When ScVC2 (space group P63/mmc) is calculated with r²SCAN, the volume is 10.6 Å³/atom.
When ilmenite-type cobalt titanate is calculated with r2SCAN+U+rVV10, the computed band gap is 2.85 eV. In the lab, it shows a band gap of 2.28 eV.
We ran r²SCAN on CuNi2InS4 (space group I-42m) and found that its energy of formation is -0.50 eV/atom.
We ran r2SCAN+U on Mn2SnO6 (space group P4_2/mnm) and found that its largest atomic moment is 2.58 μB, its magnetisation is 0.00 T and its lead of parallel spins over the best other order is -22 meV per magnetic atom.
When tetragonal cesium pertechnetate is calculated with r²SCAN, the density is 3.84 g/cm³ and the cohesive energy is 4.91 eV/atom.
We ran r²SCAN on LaCoGe (space group P4/nmm) and found that its shear modulus is 33 GPa and its Young's modulus is 84 GPa.
When HfZrB4 (space group P6/mmm) is calculated with r²SCAN, the volume is 10.1 Å³/atom.
When Li2MoO2F (space group Cmc2_1) is calculated with r2SCAN+U, the energy of formation is -2.39 eV/atom.
When VSiO4 (space group I4_1/amd) is calculated with r²SCAN, the computed band gap is 0.70 eV.
We ran r2SCAN+U fit to orders on CoFeO(PO4) (space group C2/c) (transition: Néel) and found that its mean-field Néel temperature by the fit to orders is 406 K, its Curie-Weiss temperature by the fit to orders is -276 K, its magnon bandwidth by the fit to orders is 58 meV and its magnon speed by the fit to orders is 16.2 km/s.
When Y3Co2In4 (space group P-6) is calculated with r²SCAN, the energy of formation is -0.42 eV/atom.
We ran r²SCAN on M'-lutetium tantalate (space group P2/c) and found that its electronic permittivity by r2SCAN is 4.40. In experiments on it, the electronic permittivity is 4.18 (M'-type fergusonite, P2/a, ceramic, 300 K, infrared reflectivity fit).